β-Si3N4(0001) with 6.0 NH2 and 6.0 NH per nm², surface Si atom (bonded to 3 N, and to N of the adsorbate; 1.4 Å below the adsorbate-free surface's top heavy atom) beside reacted NH (turned into H3N2 (with NH2 from the slab, on Si)), coverage 0.67 per nm² by r2SCAN+rVV10 (remark: other products may be lower) -> shortest Si–N bond 1.71 Å, distance from Si to its farthest bonded N neighbor 1.74 Å, length of the Si-N bond to the adsorbed species 1.74 Å
BH3/W(110), clean surface, intact molecule, surface coverage 0.88 nm^-2 by RPBE (remark: the same calculation in r2SCAN+rVV10 missed its lab check) -> adsorption energy relative to ½ B2H6 -1.73 eV
underdense amorphous InGaZnO4 of density 4.75 g/cm³, O atom (neighbours Zn at 2.05 Å (which has 4 O), In at 2.17 Å (5 O), In at 2.19 Å (3 O), In at 2.30 Å (6 O); 2.94 Å from the defect) at an O vacancy (charge 0; the missing O was bonded to 2 In and 1 Zn; nearest metals In at 1.8 Å, Zn at 2.2 Å, In at 2.5 Å, Ga at 3.3 Å and In at 3.6 Å) by r2SCAN ΔSCF (remark: not checked against measurements; a learned potential made the glass; includes a lasting rearrangement of the glass) -> O 1s XPS binding energy shift vs. the mean over O atoms in the defect-free film 0.13 eV
initially clean m-ZrO2(-111) after O → 2 Cl exchange at 3.0 O sites per nm², surface area of 1.33 nm² per cell by r2SCAN+rVV10 -> shift of the vacuum level from the unmodified surface, relative to the potential deep in the slab 1.26 eV
sapphire (aluminum(III) oxide), substitutional Cd on the Al site (CdAl), defect charge -1, conc. 1E20 cm-3, temp. 300 K, relaxation-time approx., w/o free-carrier scattering by r2SCAN + T-matrix and Boltzmann transport (remark: this method missed its lab check on dopants that give free carriers; the defect's scattering is probably a little low; may not be converged in the phonon mesh) -> frequency below which phonons contribute 50% of κL 5.3 THz, Λph at 50% cumulative κph 34 nm
amorphous indium gallium zinc oxide with an atomic ratio of In:Ga:Zn = 5:1:3, In atom (bonded to 6 O; 2.38 Å from the defect) at an O vacancy (charge +2; the missing O was bonded to 4 In; nearest metals In at 2.2 Å, In at 2.4 Å, In at 2.4 Å, In at 2.4 Å and Zn at 3.6 Å) by HSE06 on r2SCAN geometries (remark: such values missed their lab check, which had only other elements; a learned potential made the glass) -> ¹¹⁵In quadrupolar coupling constant C_Q 189 MHz
4H-carborundum, Fe interstitial defect (Fe(i)), charge-state-specific ground-state geometry by DD-r2SCAN (remark: not checked against measurements) -> (2+/1+) level relative to the valence band maximum 0.99 eV, rate of change with pressure of ET − EV for the (+2/+1) level 26 meV/GPa, ∂(E_CBM − ε(+2/+1))/∂P -23 meV/GPa
pristine Si(001)(2×1), band of the Si-H stretch of SiH bonded to three Si (one mode per cell) at the reacting site after the step H2O(g) → OH* + H* (at the two atoms of one dimer (bare Si and bare Si)), in-plane cell area of 2.4 nm² by PBEsol (remark: not checked against measurements; the product may have lower forms; rough, from few k-points) -> infrared intensity per cell, sum of the two in-plane polarizations 24 km/mol
tetragonal SnO2 (P42/mnm) with 3.12% of the O atoms replaced by Br (1.7×10²¹ cm⁻³), periodic array of neutral dopants, at the undoped r2SCAN lattice, site symmetry m, no spin-orbit coupling by LAK on r2SCAN geometries (remark: the same calculation in HSE06 missed its lab check; another form is close in energy, and other methods may prefer it) -> electron optical mass parallel to c for the rigid-band host at equal carrier concentration 0.397 m₀, m*_opt ⊥ c (undoped host, rigid bands, same n) 0.489 m₀
epsilon-Cu3Sn [Pmmn, #59], with b the longer of the a and b axes by RPBE -> length of lattice vector a 4.3788 Å, cell parameter along the b axis 5.6007 Å, lattice constant c 4.9321 Å; vs measured: a = 4.32, b = 5.49, c = 4.74 Å (diffraction, on the paper's own axes)
Co(cyclo[CCHCHCHCH])Cp adsorbed on Co/Si-terminated CoSi(100) by rev-vdW-DF2 -> closest Co(ads)–Si(surf) contact 2.27 Å, shortest cobalt-cobalt bond from adsorbate to surface 2.52 Å, closest C(ads)–Co(surf) contact 2.04 Å, closest C(ads)–Si(surf) contact 1.88 Å, longest cobalt-carbon bond length in the adsorbate 2.14 Å, longest carbon-carbon bond length in the adsorbate 1.56 Å
silicon interstitial in amorphous Ta75Si25, initially placed in the largest voids and relaxed, averaged over sites by PBEsol on r2SCAN geometries (remark: the same calculation in r2SCAN missed its lab check; a learned potential made the glass; single hops understate the barrier to diffusion) -> minimum migration energy for one hop 0.96 eV, dissolution energy at the saddle point of the lowest-barrier hop, relative to bulk Si 0.81 eV
aminated monoclinic HfO2(001), with 3.8 bridging NH2 and 3.8 bridging OH per nm², reaction N-H* + SiMe3(NMe2) → N-SiMe3* + HNMe2 (first ligand exchange), A = 1.06 nm² per surface cell by rev-vdW-DF2//r2SCAN+rVV10 (remark: not checked against measurements) -> adsorption energy prior to reaction, negative for binding -0.60 eV, ΔE_rxn from the separated reactants to the separated products -0.20 eV, ΔE_rxn from the separated reactants to the adsorbed products, prior to desorption -0.54 eV, product desorption energy 0.33 eV
a-Ga-Zn-O (cation ratio Ga:Zn = 2:1), O atom (neighbours Ga at 1.90 Å (which has 4 O), Ga at 1.92 Å (4 O), Zn at 2.02 Å (4 O), Zn at 2.23 Å (5 O); 2.69 Å from the defect) at an O vacancy holding one H (charge +1; as H on metal; the missing O was bonded to 2 Ga and 1 Zn; nearest metals Ga at 1.8 Å, Zn at 2.2 Å, Ga at 2.8 Å, Ga at 3.1 Å and Ga at 3.3 Å) by LAK ΔSCF on r2SCAN geometries (remark: not checked against measurements; a learned potential made the glass; without the cell's charged background, about 0.2 eV higher per unit of positive charge) -> O 1s XPS binding energy shift vs. the mean over O atoms in the defect-free film 0.75 eV
bare Cu(111), ordered monolayer of the amine C4H11N (R-NH2 → RNH2*, R = butyl), 3.64 molecules per nm², 1 per cell by optB88-vdW on rev-vdW-DF2 geometries (remark: not checked against measurements; noisy by about 0.05 eV) -> surface work function prior to functionalisation 5.08 eV
a-In-Ga-O (cation ratio In:Ga = 3:1), Ga atom (bonded to 4 O; 1.90 Å from the defect) at an O vacancy (charge 0; the missing O was bonded to 1 In and 2 Ga; nearest metals Ga at 1.6 Å, Ga at 1.9 Å, In at 2.0 Å, Ga at 3.2 Å and In at 3.2 Å) by r2SCAN (remark: such values missed their lab check; a learned potential made the glass) -> ⁷¹Ga quadrupole coupling C_Q (eQV_zz/h) -28.1 MHz, EFG asymmetry parameter η 0.66